Simulation summary

| Formula | Symmetry | System | measured | Theory | Result |
|---|---|---|---|---|---|
| CaSbSe3 | R-3 | - | - | PET-OMAD-S+D3(BJ) (machine-learned potential) | Hill-averaged shear modulus G_H 20.79 GPa; aggregate Young's modulus Y (VRH) 50.81 GPa; elastic modulus C11 65.10 GPa; elastic modulus C12 14.38 GPa; elastic modulus C13 15.90 GPa; elastic modulus C33 52.66 GPa |
| Ba2SnZrO6 | P4/mmm, no. 123 | - | - | MACE-MPA-0 (machine-learned potential) | Hill-averaged shear modulus G_H 82.98 GPa; aggregate Young's modulus Y (VRH) 207.5 GPa; elastic modulus C11 250.3 GPa; elastic modulus C12 91.17 GPa; elastic modulus C13 77.96 GPa; elastic modulus C33 251.9 GPa |
| HfTiNbN3 | P3m1 | - | - | PET-MAD-S 1.6 (machine-learned potential) | Hill-averaged shear modulus G_H 126.6 GPa; aggregate Young's modulus Y (VRH) 320.6 GPa; elastic modulus C11 374.8 GPa; elastic modulus C12 118.8 GPa; elastic modulus C13 176.8 GPa; elastic modulus C33 366.8 GPa |
| GaAlSb2 | Cm, no. 8 | - | Al0.5Ga0.5Sb (alloy, F-43m): Knoop hardness = 335 kgf/mm² (polycrystal) | PET-OMat-S+D3(BJ) (machine-learned potential) | Hill-averaged shear modulus G_H 29.38 GPa; aggregate Young's modulus Y (VRH) 73.74 GPa; ν_H 0.255; Vickers hardness (empirical model) 4.436 GPa; aggregate compressional wave velocity V_P 4.282 km/s; polycrystalline shear wave velocity 2.456 km/s |
| In2Al3P2As3 | R3m, no. 160 | - | - | GFN1-xTB (tight binding) | Hill-averaged shear modulus G_H 13.00 GPa; aggregate Young's modulus Y (VRH) 36.54 GPa; elastic modulus C11 94.92 GPa; elastic modulus C12 49.32 GPa; elastic modulus C13 43.56 GPa; elastic modulus C33 115.3 GPa |
| rhombohedral antimony | R-3m, no. 166 | - | shear modulus = 20 GPa (trigonal), Young's modulus = 77.9 GPa (298 K), C11 = 101 GPa (α-As type), C12 = 30.9 GPa (295 K, quoted from Pace et al.), C13 = 26.1 GPa (trigonal, single crystal, 293 K), C33 = 45 GPa (single crystal, 295 K) | LDA | Hill-averaged shear modulus G_H 29.29 GPa; aggregate Young's modulus Y (VRH) 71.95 GPa; elastic modulus C11 102.7 GPa; elastic modulus C12 28.10 GPa; elastic modulus C13 26.72 GPa; elastic modulus C33 51.17 GPa |
| MoRu2IrO8 | Cmm2, no. 35 | - | - | PET-OMat-S (machine-learned potential) | Hill-averaged shear modulus G_H 96.52 GPa; aggregate Young's modulus Y (VRH) 254.5 GPa |
| PtNi3Al4 | R3, no. 146 | - | - | MACE-MPA-0 (machine-learned potential) | Hill-averaged shear modulus G_H 73.96 GPa; aggregate Young's modulus Y (VRH) 193.0 GPa; elastic modulus C11 260.2 GPa; elastic modulus C12 114.0 GPa; elastic modulus C13 121.0 GPa; elastic modulus C33 252.2 GPa |
| MgGa2Sb2 | R-3m, no. 166 | - | - | MACE-MPA-0 (machine-learned potential) | Hill-averaged shear modulus G_H 15.22 GPa; aggregate Young's modulus Y (VRH) 40.56 GPa; elastic modulus C11 66.66 GPa; elastic modulus C12 26.87 GPa; elastic modulus C13 29.01 GPa; elastic modulus C33 61.01 GPa |
| TiW3C2N2 | P3m1, no. 156 | - | - | PET-OMAD-S (machine-learned potential) | Hill-averaged shear modulus G_H 199.1 GPa; aggregate Young's modulus Y (VRH) 495.8 GPa; elastic modulus C11 580.9 GPa; elastic modulus C12 179.4 GPa; elastic modulus C13 177.2 GPa; elastic modulus C33 702.0 GPa |
| NbAs (niobium arsenide) | I41md, no. 109 | - | - | AM05 | Hill-averaged shear modulus G_H 95.57 GPa; aggregate Young's modulus Y (VRH) 243.0 GPa; elastic modulus C11 290.5 GPa; elastic modulus C12 149.2 GPa; elastic modulus C13 122.4 GPa; elastic modulus C33 239.9 GPa |
| Li2InSn | Fm-3m, no. 225 | at a pressure of 2 GPa | - | PBEsol | Hill-averaged shear modulus G_H 21.86 GPa; aggregate Young's modulus Y (VRH) 57.00 GPa; elastic modulus C11 60.00 GPa; elastic modulus C12 42.56 GPa; elastic modulus C44 39.73 GPa; ν_H 0.304 |
| HfTaC2 | P4/mmm, no. 123 | - | HfTaC2 (alloy, Fm-3m): Young's modulus = 559.3 GPa | SevenNet-l3i5 (machine-learned potential) | Hill-averaged shear modulus G_H 170.1 GPa; aggregate Young's modulus Y (VRH) 426.1 GPa; elastic modulus C11 504.9 GPa; elastic modulus C12 235.5 GPa; elastic modulus C13 126.3 GPa; elastic modulus C33 601.6 GPa |
| Mg3ZnF8 | Immm, no. 71 | - | - | SevenNet-l3i5 (machine-learned potential) | Hill-averaged shear modulus G_H 45.38 GPa; aggregate Young's modulus Y (VRH) 116.6 GPa; maximum zone-centre vibrational frequency of the computational cell 493.6 cm^-1; energy relative to the Cmmm ordering 1.468 meV per atom |
| TiCoGe2Si2 | R3m | - | - | MACE-MPA-0 (machine-learned potential) | Hill-averaged shear modulus G_H 56.70 GPa; aggregate Young's modulus Y (VRH) 146.1 GPa; elastic modulus C11 161.4 GPa; elastic modulus C12 85.44 GPa; elastic modulus C13 80.99 GPa; elastic modulus C33 228.1 GPa |
| Sn3SSe5 | R3, no. 146 | - | - | PET-OMAD-S+D3(BJ) (machine-learned potential) | Hill-averaged shear modulus G_H 20.93 GPa; aggregate Young's modulus Y (VRH) 54.55 GPa; elastic modulus C11 111.5 GPa; elastic modulus C12 40.43 GPa; elastic modulus C13 34.06 GPa; elastic modulus C33 39.83 GPa |